Calculated properties

BeSiSe3 (I-42d) by r²SCAN+rVV10 -> volume 21.2 Å³/atom
NiCo3ScO8 (C2/m) by r²SCAN+U -> volume 10.8 Å³/atom
CsTaCl6 (C2/c) by r2SCAN -> volume 30.1 Å³/atom
ordered Ba0.5Ca0.5Cl2 (P2/c) by r²SCAN+rVV10 -> volume 29.8 Å³/atom
Co2SnGeTe2 (P2_1) by PBE -> volume 19.6 Å³/atom
cubic MgZrF6 by PBE -> volume 16.4 Å³/atom
ordered Ta0.5Nb0.5Be2 (F-43m) by r2SCAN -> volume 11.6 Å³/atom
PbSnO3 (R3m) by r²SCANh -> volume 13.7 Å³/atom; vs lab value: PbSnO3 (Fd-3m): volume = 15.39 Å³/atom (diffraction)
Li3GdF6 (P4/nmm) by r²SCAN+rVV10 -> volume 10.3 Å³/atom
Ca3Al2Ge2 (Immm) by PBE -> volume 25.1 Å³/atom
NiPdH2 (P4/mmm) by r2SCAN -> volume 7.5 Å³/atom
Li7Zr2N5 (R3m) by r2SCAN -> volume 9.6 Å³/atom
(CNCl)2(C2Cl6) (C2/m) by r²SCAN+D4 -> volume 24.0 Å³/atom
Al2SeS2 (C2/c) by HSE06 -> volume 18.1 Å³/atom
Li2Au3Zn2 (I2_13) by PBE -> volume 17.3 Å³/atom
CaOs2O6 (R32) by r2SCAN -> volume 12.0 Å³/atom